Compound, Space group, Case, Functional, Remark, Volume [Å³ per atom], measured
NiYB2, Amm2, +1.5% uniaxial strain along [100], HSEsol, -, 13.4, -
cubic perovskite cesium calcium tribromide, Pm-3m, +1% uniaxial strain along [001], r2SCAN meta-GGA, -, 37.5, -
stannite copper cadmium tin selenide, I-42m, -3.6% biaxial strain in the (100) plane, r2SCAN meta-GGA, -, 23.9, unstrained Cu2CdSnSe4 (I-42m): volume 24.26 Å³/atom (diffraction)
Mo2HfSi6, C222, -, vdW-DF-C09, -, 14.3, -
Li2K2SeTe, P4mm, +1.2% uniaxial strain along [110], HSE06 hybrid DFT, -, 27.4, -
Sn4S6SeTe, R3m, -, B1WC, -, 24.5, -
Cd7Se3Te4, R3m, -, r2SCAN meta-GGA, -, 32.4, -
WRh2, Cmcm, -, optB88-vdW, -, 14.5, -
CdZn5Te5Se, Cm, -, PET-MAD-S 1.6 (machine-learned potential), -, 28.6, -
NbBiBa2O6, R-3, +1% biaxial strain in the (0001) plane, DFT (PBEsol), -, 15.7, -
NbWRu6Si4, I4/mmm, at 2 GPa, PET-OMat-S (machine-learned potential), -, 13.4, -
MgNiO2, P4/mmm, -, DFT (PBEsol), doubtful, 8.9, -
InCu5, C2/m, -3% biaxial strain in the (001) plane, DFT-LDA, doubtful: it relaxed to a cell whose proportions differ from the given one's by over 8%, 12.0, -
WNb3S8, R3m, -, rVV10, -, 19.6, -
PbCdSe2, P-4m2, -, r2SCAN meta-GGA, -, 33.9, -
PbFe2O4 spinel, -, -, PBEsol+U, not the ground state, 12.8, -
Ga4NP2As, I-42m, -, PET-OMat-S (machine-learned potential), -, 18.7, -
NbNaS2, P6_3/mmc, -, DFT (PBEsol), -, 17.5, volume 17.81 Å³/atom (diffraction)
AgRhHf4, P4/mmm, -, TM, -, 19.2, -
Al2Co3Mo3, R32, at 12 GPa, r²SCAN+rVV10, -, 12.5, -
In3Na3SeS5, P31m, -, r2SCAN meta-GGA, -, 21.7, -
LuAlO3, R-3c, -, DFT (PBEsol), -, 9.9, -
GaMnV, I4mm, -1.5% uniaxial strain along [001], HSE06 hybrid DFT, -, 12.3, -
PdTiZr, P4/nmm, +0.8% biaxial strain in the (001) plane, HSE06 hybrid DFT, -, 18.0, -